Calculated properties

[r²SCAN] Nb1 Ta4 W1 (space group C2/m), (010)-plane biaxial strain: -1.6%: V/N = 17.4 Å³/atom
[DFT-LDA] GeAs2 (germanium diarsenide) (space group Pa-3): V/N = 19.8 Å³/atom
[rVV10] Al2 Ca2 Se5 (space group P-3m1): V/N = 26.5 Å³/atom
[HSE06+BSE] wurtzite silicon carbide: n_BSE(589 nm) = 2.710 [measured: refractive index 2.6686 (2H, at 500 nm)]
[MACE-MPA-0 (machine-learned potential)] Ba2 Mg1 Sr1 (space group F-43m) (remark: without LO-TO splitting): highest phonon wavenumber at q = 0 (without LO–TO splitting) = 85 cm-1
[MACE-MPA-0 (machine-learned potential)] YPt2Al3 (space group P6/mmm): incompressibility = 140 GPa
[GGA-PBEsol] RbKAuAs (space group P21/m), -2.25% biaxial strain in the (010) plane (remark: doubtful): static relative permittivity = 13.0
[r²SCAN] Br1 Cl1 Li2 (space group P-4m2), pressure: 1 GPa: V/N = 21.8 Å³/atom
[r2SCAN+D3(BJ)] α-magnesium chloride (space group R-3m), sheared by +3.6% between the [1-100] and [11-20] axes: ΔE vs. the undeformed cell = 2.594 meV per atom, τ_shear = 1.045 GPa
[r²SCAN] Mn1 Mo1 Ta8 (space group P-1), pressure: 5 GPa: longest Mn–X distance (X = first-shell neighbor) = 2.697 angstrom, relative volume variation = -2.237 %
[PET-OMAD-S (machine-learned potential)] Pb3 Sn1 (space group Pm-3m): V/N = 29.1 Å³/atom
[r²SCAN] O4 Sn1 Zr1 (space group I-4m2), (001)-plane biaxial strain: +1.6%: V/N = 14.3 Å³/atom
[r²SCAN] Al1 Co7 (space group Fm-3m), uniaxial [001] strain of -1.5%: magnetic moment = 1.46 μB/atom
[TM] Al2 As1 In2 P3 (space group P-4m2): V/N = 23.3 Å³/atom
[r2SCAN-L] F4 O2 Os1 Rb2 (space group C2/m): V/N = 16.2 Å³/atom
[WC] Al2 Cu1 Ta1 (space group P4/mmm), lattice fixed to that of TaCuGa2: N(E) within ~0.2 eV of E_F = 0.253 states/eV per atom, mean Fermi velocity ⟨v_F⟩ = 6.537 10⁵ m/s
[r2SCAN+D3(BJ)-ATM] Y3Ga2InN6 (space group C2/m) (remark: doubtful): relative permittivity ε_r (electronic contribution, averaged over directions) = 9.265, n_avg (long-wavelength limit, mean over directions) = 3.044
[PET-MAD-S 1.6 (machine-learned potential)] Cu3Au-type Ni3Sn, biaxially strained by +3% in the (001) plane, cell otherwise fixed: ΔE vs. the undeformed cell = 24.06 meV per atom, mean in-plane stress σ_∥ (positive = tensile) = 9.443 GPa
[PET-OMat-S (machine-learned potential)] Mg2GeO4 (magnesium orthogermanate) (space group Imma), +2% [001] uniaxial strain, lateral dimensions fixed: minimum optical phonon frequency ω_min at the Γ point (imaginary modes negative) = 155.9 cm-1
[PET-OMat-S (machine-learned potential)] Al1 Cu1 Ni2 (space group I4/mmm): Hill shear modulus = 75.37 GPa, modulus of elasticity (Hill average) = 196.6 GPa, c11 = 247.5 GPa, c12 = 107.7 GPa, c13 = 147.3 GPa, c33 = 206.0 GPa
[GGA-PBEsol] Al1 Ca1 Sr2 (space group P4/mmm): V/N = 37.5 Å³/atom
[r2SCAN+rVV10] spinel nickel germanate, pressure: 12 GPa: magnetic moment = 0.57 μB/atom
[GGA-PBEsol] K1 Nb1 O6 Y2 (space group C2/m) (remark: doubtful): hole conductivity effective mass (directional harmonic mean) = 1.790 m_e
[PET-OMAD-S (machine-learned potential)] rhombohedral antimony (space group R-3m), (10-10)-plane biaxial strain: +1.5%: V/N = 30.3 Å³/atom [measured: unstrained Sb (R-3m): volume 29.96 Å³/atom (4 K, diffraction)]